## Rh₃AlBi₂ (P6₃/mcm), (20-23) surface
DFT (r2SCAN) results
work function: 4.21 eV

## AgGaSi₂As₂P₂ (P-4)
DFT (r2SCAN) results
theoretical bandgap energy: 0.89 eV

## Mn4FeCoAs4 (I222)
DFT (r2SCAN) results
net magnetization: 0.00 μ_B/atom

## LaY₃O₆ (Ia-3)
hybrid DFT (HSE06) results
theoretical Eg (direct): 5.56 eV
mass density: 5.32 g/cm3
decomposition energy (negative if stable): 26 meV atom⁻¹

## molybdenum dioxide (P6₃/mmc)
r²SCAN+rVV10 results
mean atomic volume: 11.2 Å^3/atom
experimental value: MoO2 (P21/c): volume = 10.96 Å³/atom (diffraction)

## TiV₂C₃ (P-3m1)
DFT (r2SCAN) results
formation energy from the elements: -0.69 eV atom⁻¹

## X2-scandium oxyorthosilicate
DFT (r2SCAN) results
formation energy from the elements: -3.56 eV atom⁻¹

## HfTiO4 (I41/a)
DFT (r2SCAN) results
mass density: 7.57 g/cm3
decomposition energy (negative if stable): 19 meV atom⁻¹
cohesive energy: 7.28 eV atom⁻¹
experimental value: HfTiO4 (Pbcn): density = 7.21 g/cm³

## Mn₃VS₄ (Pm-3m)
hybrid DFT (HSE06) results
theoretical Eg (direct): 3.20 eV

## CsYZnTe₃ (Cmcm), temperature: 300
hybrid DFT (HSE06) results
phonon thermal conductivity along c at 300 K from Boltzmann transport calculations with the HSE06 hybrid functional: 0.80 W/m·K

## SrPbLa₂Ni₂Ru₂O₁₂ (R3), temperature: 1600
PET-OMat corrected by r²SCAN, by classical dynamics results
average linear CTE (300–1600 K, MD with a DFT-corrected MLIP): 13.6 ppm/K

## Al₄Ti₃SnTa₂Nb₂O₂₄ (Pm)
DFT (r2SCAN) results
mass density: 5.73 g/cm3
decomposition energy (negative if stable): 34 meV atom⁻¹
cohesive energy: 6.61 eV atom⁻¹

## NbMo₂Tc₃ (P-3m1), (01-11) surface
r²SCAN+rVV10 results
specific surface energy: 3.24 J m-2

## BaGe2Te3Se2 (Fd-3m)
r²SCAN+rVV10 results
mass density: 5.24 g/cm3
decomposition energy (negative if stable): 62 meV atom⁻¹
cohesive energy: 3.56 eV atom⁻¹

## TiAl₄ (I4/m)
DFT (r2SCAN) results
G: 49 GPa
modulus of elasticity: 126 GPa

## Ca₂Al₃ (Fdd2)
DFT (r2SCAN) results
G: 30 GPa
modulus of elasticity: 75 GPa